GGA-PBEsol predicts that rhombohedral AlBO3 (R-3c) (in the CrBO3 lattice) has a calculated direct gap E_g,dir of 5.470 eV.

GGA-PBE predicts that rhombohedral ordered Na0.5Li0.5Cl0.5Br0.5 (R3m) (uniaxially strained by -1.5% along [0001]) (remark: doubtful) has a m_h* (harmonic average over directions) of 1.052 m0.

GGA-PBEsol predicts that monoclinic ordered Sn0.5Ge1.5SiN4 (Pm) (uniaxially strained by -0.8% along [010]) has a maximum first-shell bond length around nitrogen of 2.007 angstrom and a ⟨ε_⊥⟩ of 0.160 %.

PET-MAD-S 1.6 (machine-learned potential) predicts that hexagonal Mg17La2 (P63/mmc) has an atomic volume of 24.4 Å³/atom. When Mg17La2 (P63/mmc) is measured, the volume is 25.05 Å³/atom (diffraction).

GGA-PBE predicts that cubic Mn (Im-3m) (remark: not the ground state; doubtful) has a Hill-averaged shear modulus G_H of 57.60 GPa, a Young's modulus (Voigt–Reuss–Hill average) of 160.5 GPa and a Poisson's ratio (Voigt–Reuss–Hill average) of 0.393. Experimentally, Mn (I-43m) has a Poisson's ratio of 0.24 (polycrystal, derived from measured elastic moduli). Experimentally, Mn (complex cubic, I-43m) has a shear modulus of 82.6 GPa (polycrystal). Experimentally, Mn (cubic) has a Young's modulus of 198 GPa.

MACE-MPA-0 (machine-learned potential) gives orthorhombic CoNiGeSi (Pmc21) (uniaxially strained by -1.5% along [100]) an atomic volume of 12.6 Å³/atom.

GGA-PBEsol predicts that alpha-quartz SiO2 (P3221) ((0001) biaxial strain, ε = +1.6%) has an atomic volume of 12.4 Å³/atom. Experiment gives unstrained SiO2 (P3221) a volume of 12.54 Å³/atom (diffraction).

DFT-LDA predicts that Al4GeSiS10 (Pmn21) (+1.6% biaxial strain in the (001) plane) (remark: doubtful) has a m_h* (harmonic average over directions) of 2.039 m0.

GGA-PBE predicts that galena (PbS) (Fm-3m) ((001) in-plane biaxial strain of +1.5%, no out-of-plane cell relaxation) has a nearest-neighbor distance averaged over all atoms of 3.001 angstrom, a shortest Pb–neighbor distance in the first coordination shell of 3.001 angstrom and a maximum first-shell bond length around lead of 3.046 angstrom.

r2SCAN meta-GGA gives NiAs-type PtSb (P63/mmc) an atomic volume of 20.9 Å³/atom. When it is measured, the volume is 20.10 Å³/atom (diffraction).

HSEsol predicts that orthorhombic In2Te3 (Imm2) has a calculated E_gap of 0.72 eV. As measured, In2Te3 (F-43m) has a band gap of 1.2 eV.

GGA-PBEsol gives trigonal Cu2AsCl (P3m1) ((0001) in-plane biaxial strain of +2%, no out-of-plane cell relaxation) a nearest-neighbor distance averaged over all atoms of 2.378 angstrom, a shortest Cl–neighbor distance in the first coordination shell of 2.270 angstrom and a maximum first-shell bond length around chlorine of 2.500 angstrom.

r2SCAN meta-GGA predicts that cubic Cu3Ni (Pm-3m) has an enthalpy of formation of 0.03 eV atom⁻¹.

DFT-LDA gives rhombohedral KNbO3 (uniaxially strained by -1% along [0001]) an atomic volume of 12.3 Å³/atom. Experiment gives unstrained KNbO3 (P4mm) a volume of 12.98 Å³/atom (diffraction).

GGA-PBE gives a 2D sheet of MoS3 a valence band maximum below the vacuum level of 6.53 eV.

GGA-PBEsol predicts that Si2CGe (Pmn21) has an atomic volume of 14.7 Å³/atom.

GGA-PBEsol gives monoclinic ScInAlN3 (C2/m) a lowest zone-centre optic mode frequency (negative when imaginary) of 116.4 cm⁻¹, an average electronic part of the relative permittivity of 8.151 and a mean long-wavelength refractive index of 2.855.

SevenNet-l3i5 (machine-learned potential) gives hexagonal Pd6TlBBi (P-6) a lowest zone-centre optic mode frequency (negative when imaginary) of -52.87 cm⁻¹.

GGA-PBEsol predicts that tetragonal MnNi3Al2 (P4/mmm) (uniaxially strained by -1.5% along [100]) has a DOS within ~0.2 eV of E_F of 0.541 states/eV per atom, a spin polarization near the Fermi level of -19.85 %, a highest spin moment of any atom of 3.409 μB, an energy relative to the unstrained structure of 0.659 meV/atom and a uniaxial stress (+ tensile, − compressive) of -1.260 GPa.

GGA-PBEsol gives ZnO (F-43m) (-4.5% biaxial strain in the (110) plane) an energy relative to the unstrained structure of 30.66 meV/atom and an average in-plane stress (tensile positive) of -8.710 GPa.

WC gives tetragonal NiCu2Zn (P4/mmm) a DOS within ~0.2 eV of E_F of 0.273 states/eV per atom and an average Fermi velocity of 6.641 10⁵ m/s.

GGA-PBE predicts that GeScSbSe2Te2 (I-4m2) has an enthalpy of formation of -0.51 eV atom⁻¹.

GGA-PBE gives tetragonal CuO (P42/mmc) (uniaxially strained by -0.75% along [001]) a ⟨ε_⊥⟩ of 0.327 %.

PET-OMat-S (machine-learned potential) gives hexagonal GeSe (P63mc) (remark: doubtful: it includes the strain energy of another functional's geometry) an E − E(Pnma) of 98.81 meV/atom.